First-principles data

1. GaAuMg2Se4 in #121, at a pressure of 6 GPa: MN15 computed smallest direct gap 3.661 eV
2. C7Si in #160: PBEsol computed smallest direct gap 2.912 eV
3. wurtzite-stannite ZnCu2SiS4, ε_biax = +1.5% in the (001) plane: DD-RSH-CAM computed smallest direct gap 3.204 eV [measured: unstrained ZnCu2SiS4 (wurtz-stannite, Pmn21): smallest direct gap 3.32 eV (300 K)]
4. CdAl2O4 in P-42m: WC computed smallest direct gap 2.452 eV
5. PbMgGeO4 in #26, keeping the CdPbGeO4 lattice: mBEEF (remark: doubtful: the gap is so narrow that the bands may be crossed or inverted) computed smallest direct gap 0.053 eV
6. SrP in #12: mTASK computed smallest direct gap 1.130 eV
7. GaAs, applied [110]–[001] shear of +2.25%: HSE06 computed smallest direct gap 1.291 eV, strain energy 2.206 meV per atom, shear stress τ 1.369 GPa [measured: unstrained GaAs (sphalerite, F-43m): band gap 1.43 eV (at Γ)]
8. InGaAlP3 in C2221, on the lattice of InGaAlAs3: HSE06 computed smallest direct gap 1.770 eV
9. Al3YN4 in #121, keeping the YGa3N4 lattice: DD-r2SCANH+SOC computed smallest direct gap 4.733 eV
10. ordered RbMg0.5Cd0.5As in #115, keeping the K2MgCdAs2 lattice: HSE06 computed smallest direct gap 1.509 eV
11. Ba4H4At3Br in I4mm: HSE06 computed smallest direct gap 3.768 eV
12. In5Sb3Se3 in #25: CAM-B3LYP computed smallest direct gap 2.905 eV
13. AlZnPSe in #160, ε_biax = +2.4% in the (0001) plane: HSE06 computed smallest direct gap 2.827 eV
14. ordered In0.25Ga0.5Al0.25P in #82: PBEsol computed smallest direct gap 1.596 eV
15. Ga2CdS3Se in #1: HSE06 computed smallest direct gap 2.965 eV, reciprocal of the direction-averaged inverse hole effective mass 0.564 mₑ, arithmetic mean of the Voigt and Reuss shear moduli 22.67 GPa, Hill-averaged Young's modulus 57.19 GPa, isotropic Poisson ratio (VRH) 0.261, speed of sound (longitudinal, polycrystalline) 4.070 km s⁻¹
16. ordered Cs0.5K1.5AuBi in #6: PBEsol computed smallest direct gap 0.788 eV
17. ordered Ba0.5Sr0.5I0.5Cl1.5 in #160: optB88-vdW computed smallest direct gap 4.617 eV
18. SnZnAs2 in #122, keeping the ZnSnP2 lattice: PBEsol computed smallest direct gap 0.412 eV [measured: unstrained SnZnAs2 (I-42d): band gap 0.7 eV (polycrystal, thermal gap from Arrhenius slope of high-temperature conductivity)]
19. Li2BiSbTe4 in P2/m: r2SCAN+D3(BJ) computed smallest direct gap 1.125 eV
20. La2O2Se in #139, +1% (001) biaxial strain, out-of-plane dimension fixed: PBEsol computed smallest direct gap 2.534 eV
21. K2RbP in #225: TASK computed smallest direct gap 3.202 eV
22. Ba2SH2 in #164, at a pressure of 1.5 GPa: HSE06 computed smallest direct gap 3.346 eV
23. ZnSiN2 in P3m1, -0.75% uniaxial strain along [11-20]: HSE06 computed smallest direct gap 2.070 eV
24. 6H-SiC in #186: GLLB-SC computed smallest direct gap 4.443 eV [measured: SiC (cubic, F-43m): smallest direct gap 6.0 eV (300 K)]
25. Sr4AsBiO in #107, keeping the Sr4PBiO lattice: LDA computed smallest direct gap 1.068 eV
26. InGaN2 in R-3m, on the lattice of ScGaN2: mBJ computed smallest direct gap 2.471 eV [measured: In0.5Ga0.5N (alloy, wurtzite, P63mc): band gap 1.75 eV (film, 295 K, optical absorption)]
27. Ag2CO3 in #11, at a pressure of 5 GPa: LAK computed smallest direct gap 1.811 eV
28. thortveitite (Sc2Si2O7) in C2/m, at 3 GPa: HSE06 computed smallest direct gap 6.663 eV
29. SnZrSSe3 in P3m1: r2SCAN+D3(BJ) computed smallest direct gap 1.460 eV
30. Na2RbTeF in #123: PBEsol computed smallest direct gap 1.513 eV
31. BeCd4Se2Te3 in #44: HSE06 computed smallest direct gap 1.489 eV
32. AlGaBP3 in #156, ε_biax = -0.75% in the (0001) plane: HSE06 computed smallest direct gap 2.009 eV